## Bi3SbTe6, ultrathin sheet
PBE0@PBE results
calculated energy band gap: 1.90 eV

## fluorite-type CuAl2 (Fm-3m)
PBEsol results
calculated energy band gap: 0.00 eV
experiment: CuAl2 (CuAl2 type, I4/mcm): band gap 0 eV (a metal, no gap)

## rhombohedral CoNiSi4 (R-3m, rhombohedral), +1.5% uniaxial strain along [0001]
PBEsol results
calculated energy band gap: 0.00 eV

## alpha-Si3N4, -0.75% biaxial strain in the (0001) plane
GFN1-xTB (tight binding) results
calculated energy band gap: 4.92 eV
experiment: unstrained Si3N4 (P31c): optical gap 5.6 eV (powder, diffuse reflectance edge)

## orthorhombic Zr2PtNi (Amm2, orthorhombic)
PBEsol results
calculated energy band gap: 0.00 eV

## trigonal LaYO3 (P3m1, trigonal)
mBJ results
calculated energy band gap: 4.95 eV

## cubic Tl3NbSe4 (I-43m, cubic)
GW (G₀W₀@PBE) results
calculated energy band gap: 2.59 eV

## In4As3P (P-43m)
AM05 results
calculated energy band gap: 0.00 eV

## hexagonal In2GaAlO6 (P-6m2, hexagonal)
GW (G₀W₀@PBE) results
calculated energy band gap: 3.07 eV

## trigonal CdZn3S3Se (P3m1, trigonal), +4.5% biaxial strain in the (0001) plane, other dimensions held
PBE0@PBE results
calculated energy band gap: 2.97 eV

## GaTe, ultrathin sheet
PBE results
calculated energy band gap: 1.42 eV

## ZnMn2O4 (Imma), +1% biaxial strain in the (001) plane, other dimensions held
PBE results
remark: doubtful: the gap is so narrow that the bands may be crossed or inverted
calculated energy band gap: 0.06 eV
experiment: ZnMn2O4 (spinel, I41/amd): band gap 1.7 eV (p-type)